## ordered CdSe0.6Te0.4 (space group R3m, rhombohedral), +1.5% [0001] uniaxial strain
HSE06 results
calculated band gap: 0.9 eV
measured: CdSe0.6Te0.4 (hexagonal, P63mc): band gap = 1.55 eV (film, optical absorption)

## InHBr (space group C2/m)
HSE06 results
calculated band gap: 2.5 eV

## Ga2GeTe4 (space group R-3m, rhombohedral)
HSE06 results
calculated band gap: 0.0 eV

## CaClCs2I3 (space group Immm, orthorhombic)
HSE06 results
calculated band gap: 5.1 eV